Calculated properties

CdPbTe2 (#156) by HISS -> computed bandgap 1.01 eV
ZnMnS2 (#115), using the MnZnSe2 cell parameters by HSE06 -> computed bandgap 3.01 eV
AuC2N3 (Cmcm) by RS-DDH -> computed bandgap 3.46 eV
Y6C3Se2S (C2/m), +1.5% biaxial strain in the (001) plane, other dimensions held by PBEsol -> computed bandgap 0.00 eV
ordered Sc0.5In0.5N (#59) by HSE12 -> computed bandgap 3.25 eV
RuCu2Ag (F-43m) by TPSS -> computed bandgap 0.00 eV
MgBa2Se2Cl2 (#139), using the Ba2MgS2Cl2 cell parameters by DD-RSH-CAM -> computed bandgap 3.51 eV
Cu2LuYTe4 (#10) by optPBE-vdW -> computed bandgap 0.37 eV
CdTe by GLLB-SC -> computed bandgap 1.33 eV; vs lab value: band gap = 1.44 eV (298 K)
AlLaTe2 (#1) by HSE06 -> computed bandgap 0.68 eV
fluorite-type Al2Pt (#225), +2.4% [111] uniaxial strain, lateral dimensions fixed by HSE06 -> computed bandgap 0.00 eV; vs lab value: unstrained Al2Pt (Fm-3m): band gap = 0 eV (a metal, no gap)
ordered Sc0.5Ga0.125Al0.375N (#160) by HSE06 -> computed bandgap 1.25 eV
GaNbHf2 (#123) by rSCAN -> computed bandgap 0.00 eV
AlBr2 (#12) by DD-RSH-CAM -> computed bandgap 5.09 eV
TaRuIrAl (Pmmm) by HSEsol -> computed bandgap 0.00 eV
2H-WSe2 (P63/mmc) by HSE06+D3 -> computed bandgap 1.52 eV; vs lab value: band gap = 1.2 eV (2H)
Pt5Ti3 (#123) by HSE06 -> computed bandgap 0.00 eV
Mo3Ni2 (C2/m), on the lattice of Fe3Ni2 by optB86b-vdW -> computed bandgap 0.00 eV
CaF2 (#136) by HSE06@PBE -> computed bandgap 9.03 eV; vs lab value: CaF2 (fluorite, Fm-3m): band gap = 12.2 eV (low temperature)
rocksalt CdS by HSE06 -> computed bandgap 1.22 eV; vs lab value: CdS (phase not stated): band gap = 2.43 eV (298 K, direct, bulk value)
ordered Mg0.25Cd0.5Hg0.25S0.25Se0.75 (#6) by HSE06 -> computed bandgap 1.42 eV
Ni2AuSi (#140) by PBEsol+DMFT -> computed bandgap 0.00 eV
SnIn (#123), under 2 GPa pressure by r2SCAN -> computed bandgap 0.00 eV; vs lab value: SnIn (phase not stated) at ambient pressure: band gap = 0 eV (a metal, no gap)
PbZrCaO5 (#2), under uniaxial strain of +1.2% in the [100] direction by r2SCAN -> computed bandgap 1.96 eV
Ag3SbO4 (#218) by HSE06 (remark: doubtful) -> computed bandgap 0.70 eV
Sc4SbGaN2 (#187) by LDA -> computed bandgap 0.00 eV
PtCu (#123) by r²SCAN+SOC -> computed bandgap 0.00 eV
orthorhombic WO3 (#60), +1% [100] uniaxial strain, lateral dimensions fixed by HSE06 -> computed bandgap 2.81 eV; vs lab value: unstrained WO3 (phase not stated): band gap = 2.6 eV (direct)
AgInAt4 (I-4) by PBEsol -> computed bandgap 1.02 eV
PdMoTiHf (#216), using the HfTiMoCu cell parameters by r2SCAN -> computed bandgap 0.00 eV
Cu3Au-type Pt3Zn, using the MnPt3 cell parameters by AM05+SOC -> computed bandgap 0.00 eV
rock-salt MgSe (Fm-3m), +2.4% uniaxial strain along [001] by DD-r²SCANH -> computed bandgap 3.22 eV; vs lab value: unstrained MgSe (zinc blende, F-43m): band gap = 4.05 eV (300 K)